[r2SCAN] AgCSe3 [R-3c]: density of states within about 0.2 eV of the Fermi level = 0.402 states/eV per atom
[r2SCAN] Zr6IrSb2 [P-62m], -1.2% biaxial strain in the (0001) plane: calculated band gap = 0.00 eV
[MACE-MPA-0 (machine-learned potential)] rock-salt VN [Fm-3m], at 12 GPa: volume = 8.1 Å³/atom; vs experiment: VN (Fm-3m) at ambient pressure: volume 8.79 Å³/atom (diffraction)
[mBJ] MgCN2 (magnesium cyanamide) [R-3m, rhombohedral]: mean electron effective mass = 1.00 m_e
[PBEsol] LaAuSe2 [Pnnm, orthorhombic], on the lattice of LaAuS2: calculated band gap = 0.98 eV
[rev-vdW-DF2] W2MoS2Se2Te2 [P3m1, trigonal], -1.5% biaxial strain in the (0001) plane: volume = 21.3 Å³/atom
[PBEsol+DMFT] MnCo3Ga4 [P4/mmm, tetragonal]: largest lasting moment of a d shell in the paramagnet = 2.377 μB, largest instantaneous moment of a d shell = 2.864 μB
[r2SCAN] PtNi [Pmmn, orthorhombic], +2% uniaxial strain along [001]: density of states within about 0.2 eV of the Fermi level = 1.149 states/eV per atom, mean Fermi velocity = 3.170 10⁵ m/s, spin polarisation near the Fermi level = -74.11 %, largest spin moment on one atom = 0.931 μB, energy relative to the unstrained cell = 2.394 meV/atom, uniaxial stress, positive in tension = 2.792 GPa; vs experiment: unstrained Ni0.5Pt0.5 (alloy, Fm-3m): ordered moment 0.28 μB (for Ni, magnetic diffuse neutron scattering)
[HSE06] Bi2S3 (bismuth sulfide) [R-3c, rhombohedral]: calculated smallest direct gap = 2.101 eV; vs experiment: Bi2S3 (Pnma): smallest direct gap 1.7 eV (electrodeposited film)
[r2SCAN+D3(BJ)] Hf2SnS5Se [P3m1, trigonal]: calculated band gap = 0.86 eV
[PET-OMat-S (machine-learned potential)] Ni2PdCuIn8 [P422, tetragonal]: formation energy = -0.15 eV/atom
[PBEsol+DMFT] Sr2RuMnO6 [P4/mcc, tetragonal]: calculated band gap = 0.00 eV
[r2SCAN] InSeS [C2/m, monoclinic]: calculated band gap = 0.91 eV
[rev-vdW-DF2] skippenite (Bi2Se2Te) [R-3m, rhombohedral], +3.6% uniaxial strain along [0001], other dimensions held: onset of strong absorption (10 per μm) = 1.196 eV, reflectance at 589 nm = 64.06 %, refractive index at 589 nm = 5.382, extinction coefficient at 589 nm = 4.377, refractive index at 193 nm = 1.091, extinction coefficient at 193 nm = 1.095
[PET-MAD-S 1.6 (machine-learned potential)] Ca3Y [Cmmm, orthorhombic], at 4 GPa: volume = 34.0 Å³/atom
[TASK] PuRh2Si2 [I4/mmm, tetragonal], +3% biaxial strain in the (100) plane, other dimensions held (remark: not the ground state): net magnetic moment = 1.16 μB/atom
[SG4] HfScCu2Si2 [P2_1/m, monoclinic], +1.2% biaxial strain in the (100) plane: density of states within about 0.4 eV of the Fermi level = 0.449 states/eV per atom
[r2SCAN] Ni3AgCu4 [P2/m, monoclinic]: density of states within about 0.2 eV of the Fermi level = 0.623 states/eV per atom, spin polarisation near the Fermi level = -35.42 %, largest spin moment on one atom = 0.354 μB
[LDA] CH7P7O4 [Pc], at 3 GPa: calculated band gap = 1.07 eV
[LAK] KYNb2O6 [I-42m, tetragonal], on the lattice of KLaNb2O6: density of states within about 0.2 eV of the Fermi level = 0.425 states/eV per atom
[r2SCAN] MnCoGe [I4mm, tetragonal] (remark: doubtful: it relaxed to a cell whose proportions differ from the given one's by over 8%): volume = 13.2 Å³/atom
[r2SCAN+rVV10] B2 MnNi (remark: doubtful: the cell's symmetry or starting geometry may have kept it from a lower structure): density of states within about 0.4 eV of the Fermi level = 0.548 states/eV per atom, largest spin moment on one atom = 3.840 μB, orbital moment of the most magnetic element = 0.008 μB
[AM05] Sr4Ag3Sn [Pmm2, orthorhombic]: density of states within about 0.2 eV of the Fermi level = 0.672 states/eV per atom
[PBEsol] Ti3Se4 [P6_3/m, hexagonal]: volume = 20.8 Å³/atom